Calculated properties

r2SCAN run on In2 N2 Ta1 Ti3 (space group P3m1) finished: shear modulus G = 98 GPa, Young's modulus (Y) = 245 GPa
HSE06 run on Sr6Ca7H26 (space group C2/m) finished: theoretical minimum direct band gap = 3.04 eV
r2SCAN+rVV10 run on Ag1 Bi2 Pt1 (10-10) (space group P-3m1) finished: surface formation energy = 0.84 J m-2
HSE06 run on orthorhombic silicon diphosphide (space group Pbam) finished: theoretical VBM–CBM gap = 1.87 eV [measured: optical gap 1.89 eV (300 K, optical absorption)]
r2SCAN+U run on Cr1 Fe1 O6 Te1 (space group P42nm) finished: magnetic moment per atom = 0.22 μB/atom
r2SCAN+rVV10 run on Ga2GeO5 (space group P-1) finished: shear modulus G = 87 GPa, Young's modulus (Y) = 221 GPa
r2SCANh run on Pt1 Rb2 Te2 (space group Immm) finished: E_form = -1.01 eV per atom
HSE06 run on wurtzite indium phosphide (space group P63mc) finished: theoretical VBM–CBM gap = 1.42 eV [measured: InP (P63mc): band gap 1.42 eV (nanostructure, 300 K, photoluminescence)]